First-principles data

| formula | space group | case | theory | result | lab value |
|---|---|---|---|---|---|
| WLa2SrO7 | P21/c, No. 14 | - | HSE06 hybrid DFT | theoretical direct gap Eg^dir 4.53 eV | - |
| SnIn2Te | I-42d, No. 122 | - | HSE06 hybrid DFT | theoretical direct gap Eg^dir 0.32 eV; theoretical fundamental gap including spin–orbit effects 0.12 eV | - |
| IrIn6O12 | R-3, No. 148 | - | HSE06 hybrid DFT | theoretical direct gap Eg^dir 1.91 eV | - |
| Ag2GeS3 | Cmc21 | - | HSE06 hybrid DFT | theoretical direct gap Eg^dir 1.86 eV; D_calc 4.69 g cm⁻³; decomposition energy (negative if stable) -8 meV/atom | smallest direct gap = 2.13 eV (powder, UV-vis diffuse reflectance), density = 4.828 g/cm³ (orthorhombic, calculated from lattice parameters, X-ray) |
| Bi2TeO6 | Cmce | - | HSE06 hybrid DFT | theoretical direct gap Eg^dir 2.86 eV; theoretical fundamental gap including spin–orbit effects 2.82 eV | - |
| InZn2CuSe4 | I-4, No. 82 | - | HSE06 hybrid DFT | theoretical direct gap Eg^dir 1.44 eV; theoretical fundamental gap including spin–orbit effects 1.35 eV | - |
| monoclinic MoO2 | P21/c, No. 14 | spin-unpolarized | r²SCAN0 | theoretical direct gap Eg^dir 1.26 eV; D_calc 6.62 g cm⁻³ | MoO2 (monoclinic (distorted rutile), P21/c): density = 6.5 g/cm³ |
| SnZnRb2Te4 | I-4, No. 82 | - | HSE06 hybrid DFT | theoretical direct gap Eg^dir 1.97 eV; theoretical fundamental gap including spin–orbit effects 1.82 eV; D_calc 4.44 g cm⁻³; decomposition energy (negative if stable) 17 meV/atom | - |
| Al4CON2 | I-42m | - | HSE06 hybrid DFT | theoretical direct gap Eg^dir 3.60 eV | - |
| SnCaTeO6 | P312, No. 149 | - | HSE06 hybrid DFT | theoretical direct gap Eg^dir 4.84 eV; theoretical fundamental gap including spin–orbit effects 4.58 eV | - |
| gamma-InSe | - | - | HSE06 hybrid DFT | theoretical direct gap Eg^dir 0.99 eV; theoretical fundamental gap including spin–orbit effects 0.96 eV | smallest direct gap = 1.35 eV (rhombohedral), band gap = 1.29 eV (γ) |
| pyrochlore Mn2Y2O7 | - | - | HSE06 hybrid DFT | theoretical direct gap Eg^dir 2.76 eV | - |
| Cs2GeSe3 | C2/m, No. 12 | - | HSE06+D3 | theoretical direct gap Eg^dir 2.83 eV; theoretical fundamental gap including spin–orbit effects 2.68 eV; D_calc 4.46 g cm⁻³; decomposition energy (negative if stable) -33 meV/atom | Cs2GeSe3 (monoclinic): density = 4.248 g/cm³ (calculated from X-ray cell) |
| SnCs2Ge3O9 | P63/m, No. 176 | - | HSE06 hybrid DFT | theoretical direct gap Eg^dir 4.86 eV; theoretical fundamental gap including spin–orbit effects 4.68 eV; D_calc 5.05 g cm⁻³; decomposition energy (negative if stable) -41 meV/atom | - |
| Ti2Fe4O9 | Cc, No. 9 | - | r²SCAN+U | theoretical direct gap Eg^dir 1.08 eV | - |
| marcasite-type RuSb2 | Pnnm, No. 58 | - | r2SCAN meta-GGA | theoretical direct gap Eg^dir 0.60 eV | smallest direct gap = 0.79 eV (orthorhombic marcasite-type, single crystal, along c, infrared reflectivity) |